Computed values

Q: What does r2SCAN+U give for KMnFeF7 in C2/c?
A: The largest atom-resolved magnetic moment is 3.99 μB, the volume magnetization μ0M is 0.00 T and the energy of the lowest non-ferromagnetic order relative to the ferromagnetic state is -24.4 meV per magnetic atom.

Q: What does r2SCAN give for Ca3NpSi4 in Pmm2?
A: The largest atom-resolved magnetic moment is 3.93 μB, the volume magnetization μ0M is 0.00 T, the absolute DOS spin polarization at EF is 0.0 % and the energy of the lowest non-ferromagnetic order relative to the ferromagnetic state is -9 meV per magnetic atom.

Q: What does r2SCAN+D4 give for 2H-niobium disulfide (remark: the magnetic order is undecided)?
A: The largest atom-resolved magnetic moment is 0.43 μB, the volume magnetization μ0M is 0.16 T, the absolute DOS spin polarization at EF is 71 % and the energy of the lowest non-ferromagnetic order relative to the ferromagnetic state is 1 meV per magnetic atom.

Q: What does r2SCAN give for BaSrFe2O5 in Immm?
A: The largest atom-resolved magnetic moment is 3.47 μB, the volume magnetization μ0M is 0.00 T and the energy of the lowest non-ferromagnetic order relative to the ferromagnetic state is -307 meV per magnetic atom.

Task: estimate the r2SCAN+rVV10 result for Rb2OsO4 in I4/mmm (remark: the magnetic order is undecided).
Answer: largest atom-resolved magnetic moment 0.45 μB, volume magnetization μ0M 0.14 T, absolute DOS spin polarization at EF 75 % and energy of the lowest non-ferromagnetic order relative to the ferromagnetic state 0.0 meV per magnetic atom

Q: What does r2SCAN+U give for CuNiF5 in C2?
A: The largest atom-resolved magnetic moment is 1.65 μB and the volume magnetization μ0M is 0.00 T.

Q: What does r2SCAN give for Co3In2Sn in P6/mmm?
A: The largest atom-resolved magnetic moment is 1.62 μB, the volume magnetization μ0M is 0.00 T, the absolute DOS spin polarization at EF is 0.0 % and the energy of the lowest non-ferromagnetic order relative to the ferromagnetic state is -10 meV per magnetic atom.

Task: estimate the r2SCAN+U result for K2Co2O5 in Cmce.
Answer: largest atom-resolved magnetic moment 2.80 μB, volume magnetization μ0M 0.00 T and energy of the lowest non-ferromagnetic order relative to the ferromagnetic state -510 meV per magnetic atom

Task: estimate the r2SCAN result for La2CuIrO6 in P21/c.
Answer: largest atom-resolved magnetic moment 0.58 μB, volume magnetization μ0M 0.19 T and absolute DOS spin polarization at EF 100 %
Measurements on La2CuIrO6 (triclinic double perovskite, P-1) find an ordered moment of 0.69 μB (for Cu, 1.6 K, neutron powder diffraction).

Q: What does r2SCAN give for CeNi3Cd2 in R3m (remark: the magnetic order is undecided)?
A: The largest atom-resolved magnetic moment is 0.09 μB, the volume magnetization μ0M is 0.00 T, the absolute DOS spin polarization at EF is 11 % and the energy of the lowest non-ferromagnetic order relative to the ferromagnetic state is 0.1 meV per magnetic atom.

Task: estimate the r2SCAN+U result for SrCoF6 in R-3m.
Answer: largest atom-resolved magnetic moment 0.89 μB, volume magnetization μ0M 0.00 T and energy of the lowest non-ferromagnetic order relative to the ferromagnetic state -1 meV per magnetic atom

Q: What does r2SCAN+rVV10 give for Rb3CrMn2P3 in C2/m?
A: The largest atom-resolved magnetic moment is 3.87 μB, the volume magnetization μ0M is 0.00 T, the absolute DOS spin polarization at EF is 0.0 % and the energy of the lowest non-ferromagnetic order relative to the ferromagnetic state is -343.6 meV per magnetic atom.